First-principles data

1. orthorhombic PdNiCuSn (Pmmm), strained +1.2% in shear between [001] and [010]: DFT-LDA (remark: without LO-TO splitting) highest zone-center phonon frequency 242 cm⁻¹
2. cubic double perovskite barium iron molybdate: DFT (PBEsol) density of states within about 0.2 eV of the Fermi level 0.190 states/eV per atom, spin polarisation near the Fermi level -99.99 %, largest spin moment on one atom 3.692 μB [experiment: ordered moment = 4.1 μB (for Fe, give or take 0.1, at 10 K, by neutron diffraction, on a powder)]
3. rhombohedral Tl4MnSnF12 (R-3m): DFT (PBEsol) largest spin moment on one atom 2.672 μB
4. chrysene (C18H12), external pressure of 1.5 GPa: PET-OMAD-S+D3(BJ) (machine-learned potential) volume 8.2 Å³ per atom [experiment: C18H12 (C2/c) at ambient pressure: volume = 9.49 Å³/atom (125 K, diffraction)]